Simulation summary

According to HSE06, Hg3AsS4Br (P63mc) has a cell volume per atom of 27 Å^3/atom.
At the r2SCAN-L level, MgS (magnesium sulphide) (F-43m) shows a cell volume per atom of 22 Å^3/atom. In experiments on MgS (Fm-3m), the volume is 17.61 Å³/atom (diffraction).
According to r2SCAN+rVV10, rock salt lanthanum monosulfide (Fm-3m) has a cell volume per atom of 25 Å^3/atom. Experimentally, LaS (Fm-3m) has a volume of 24.24 Å³/atom (diffraction).
At the RPBE level, Cr5B3 (I4/mcm) shows a cell volume per atom of 9 Å^3/atom. When it is measured, the volume is 9.18 Å³/atom (diffraction).
According to r2SCAN+D4, Th3P4-type zirconium(IV) nitride has a cell volume per atom of 11 Å^3/atom. Experiment gives Zr3N4 (I-43d) a volume of 10.94 Å³/atom (diffraction).
At the r2SCAN level, KAg2SbS3 (P-1) shows a cell volume per atom of 25 Å^3/atom. Measurements on KAg2SbS3 (P-1) find a volume of 24.70 Å³/atom (293 K, diffraction).
According to r2SCAN, Bi7O5F11 (C2) has a cell volume per atom of 15 Å^3/atom. Measurements on Bi7O5F11 (C2) find a volume of 14.85 Å³/atom (293 K, diffraction).
According to r2SCAN+D4, Rb2CO3 (rubidium carbonate) (P21/c) has a cell volume per atom of 18 Å^3/atom. Experiment gives it a volume of 17.97 Å³/atom (diffraction).
According to PBE, C15 YFe2 (Fd-3m) has a cell volume per atom of 16 Å^3/atom.
At the B3LYP level, P2Se5 (phosphorus pentaselenide) (P21/c) (remark: it relaxed far from the starting structure) shows a cell volume per atom of 81 Å^3/atom. Experiment gives it a volume of 26.97 Å³/atom (295 K, diffraction).
At the BLYP level, CuSe3Br (Pmna) (remark: it relaxed far from the starting structure) shows a cell volume per atom of 31 Å^3/atom. Measurements on it find a volume of 24.80 Å³/atom (diffraction).
According to BEEF-vdW, OsAl2 (I4/mmm) has a cell volume per atom of 14 Å^3/atom.
At the optB88-vdW level, Pt (Fm-3m) shows a cell volume per atom of 16 Å^3/atom. Experiment gives it a volume of 15.08 Å³/atom (diffraction).
According to HSE06+D3, MgCu2-type lanthanum dialuminide has a cell volume per atom of 21 Å^3/atom.
At the LDA level, rock-salt SmS (Fm-3m) (4f electrons in the valence) shows a cell volume per atom of 22 Å^3/atom. When it is measured, the volume is 23.15 Å³/atom (diffraction).
According to PBE, KSbSe2 (P-1) has a cell volume per atom of 35 Å^3/atom. In the lab, it shows a volume of 30.48 Å³/atom (diffraction).
According to LAK, BaTiSi3O9 (P-6c2) has a cell volume per atom of 14 Å^3/atom. Measurements on BaTiSi3O9 (P-6c2) find a volume of 13.31 Å³/atom (diffraction).
According to rev-vdW-DF2, AuCu3-type LuPd3 has a cell volume per atom of 17 Å^3/atom. When it is measured, the volume is 16.43 Å³/atom (diffraction).
According to revTPSS, Y2Mo4O15 (yttrium molybdenum oxide) (P21/c) has a cell volume per atom of 16 Å^3/atom. In experiments on Y2Mo4O15 (P21/c), the volume is 15.79 Å³/atom (293 K, diffraction).
According to r2SCAN+D4, hexagonal lanthanum oxysulfide (P-3m1) has a cell volume per atom of 20 Å^3/atom. Measurements on it find a volume of 19.70 Å³/atom (diffraction).
At the HSE06 level, Ag2GeS3 (Cmc21) shows a cell volume per atom of 23 Å^3/atom. When Ag2GeS3 (Cmc21) is measured, the volume is 22.06 Å³/atom (diffraction).
At the HSE06+D3 level, LuCo3 intermetallic (R-3m) shows a cell volume per atom of 14 Å^3/atom.
At the r2SCAN level, Ni3B (Pnma) shows a cell volume per atom of 9 Å^3/atom. When it is measured, the volume is 9.48 Å³/atom (293 K, diffraction).
At the BEEF-vdW level, palmierite-type barium orthovanadate shows a cell volume per atom of 17 Å^3/atom. When it is measured, the volume is 15.70 Å³/atom (diffraction).